| compound | symmetry | system | experimental value | method | remark | result |
|---|---|---|---|---|---|---|
| HfZrTi2O8 | P2 | +1.5% uniaxial strain along [010] | - | DFT-r2SCAN | - | longest Zr–neighbour distance in the first coordination sphere 2.168 Å |
| 1T-SnSe2 | P-3m1 | - | smallest direct gap = 1.62 eV (CdI2 type, single crystal, 300 K, forbidden direct transitions, optical absorption edge) | HSE06@PBE | - | calculated direct band gap 1.490 eV |
| YScTa2O8 | P2 | - | - | DFT (LDA) | - | mean atomic volume 11.2 Å3/atom |
| MgSnSb2 | No. 46 | - | - | PBE+D3 | - | mean atomic volume 27.6 Å3/atom |
| silver chromium diselenide | No. 160 | - | ordered moment = 2.7 μB (for Cr, neutron diffraction) | PBE+U | - | largest local magnetic moment (spin contribution) 3.398 μB |
| VFeP2S6 | No. 5 | - | - | rVV10 | - | calculated VBM–CBM gap 0.36 eV |
| Li4RuIrO6 | C2 | - | - | DFT-PBE | - | shortest O–X distance (X in the first shell) 2.014 Å; longest O–neighbour distance in the first coordination sphere 2.185 Å |
| InGaTe2 | - | sheet | - | DFT-PBE | doubtful | E_vac − E_VBM 5.35 eV |
| ZrSi4C5 | I-4 | - | - | GFN1-xTB (tight binding) | doubtful | hole conductivity effective mass (directional harmonic mean) 4.513 m0 |
| Janus SnSSe | P3m1 | +2.4% uniaxial strain along [11-20] | SnSSe (alloy, P-3m1): band gap = 1.59 eV (nanostructure, diffuse reflectance) | PBE+D3(BJ) | - | calculated VBM–CBM gap 0.53 eV |
| Ba2Hf2O5S | No. 139 | - | - | SevenNet-0 (machine-learned potential) | - | bulk elastic modulus 143 GPa |
| MnCoTe2S2 | No. 6 | under biaxial strain of +1.2% in the (001) plane | - | DFT-PBE | doubtful | total magnetic moment per atom 0.29 μ_B/atom |
| LiAuSb | No. 129 | - | - | DFT (LDA) | - | calculated VBM–CBM gap 0.00 eV |
| CoAg | No. 194 | spin polarization neglected | - | PW91+SOC | - | calculated VBM–CBM gap 0.00 eV |
| PtNi3Si4 | No. 146 | (0001)-plane biaxial strain: -4.5%, cell clamped out of plane | - | DFT-PBEsol | - | mean nearest-neighbor separation 2.307 Å; shortest Pt–X distance (X in the first shell) 2.392 Å; longest Pt–neighbour distance in the first coordination sphere 2.741 Å |
| ordered Hf1.5Ti1.5C2 | No. 156 | under 4 GPa | - | TPSS | - | calculated VBM–CBM gap 0.00 eV |